Computed values

## gamma-CuI [F-43m], (110) surface, 8.4 Å film
HSE06 hybrid DFT results
calculated band gap: 3.05 eV
experiment: bulk CuI (F-43m): band gap 2.95 eV

## SrSbO2Cl [#11], (110) face, 10.5 Å thick film
HISS results
calculated band gap: 4.72 eV

## Ga4P3Sb [I-42m], (100) surface, 14.0 Å film
rev-vdW-DF2 results
calculated band gap: 0.25 eV

## LaAuGaAl2, slab model of the (100) surface, ~9 Å slab cut parallel to {100} of the tetragonal parent structure, with In occupying the outermost Al sites
HSE06 hybrid DFT results
calculated band gap: 0.00 eV

## ordered Ga0.2Al0.8As [#119], (100) face, 8.0 Å thick film
HSE06 hybrid DFT results
calculated band gap: 1.77 eV

## InAlGa2As2Sb2 [#8]
HSE06 hybrid DFT results
calculated band gap: 0.84 eV

## BaV2F12 [#1], 2D sheet, N = 2 layers
HSE06+D3(BJ) results
calculated band gap: 4.98 eV

## Hf5ScRu4Ga2 [I4/mmm]
DFT (PBEsol) results
calculated band gap: 0.00 eV

## Cu3AgCd2Sn2Se8 [C2]
B1WC results
calculated band gap: 0.55 eV

## Ti2CoGa [P4/mmm]
WC results
calculated band gap: 0.00 eV

## WNiSi [Pnma], (001) surface, 10.4 Å film
HSE06 hybrid DFT results
calculated band gap: 0.00 eV

## BaPtPdIn2 [P4/nmm], (100) surface, 7.1 Å film
DFT (PBEsol) results
calculated band gap: 0.00 eV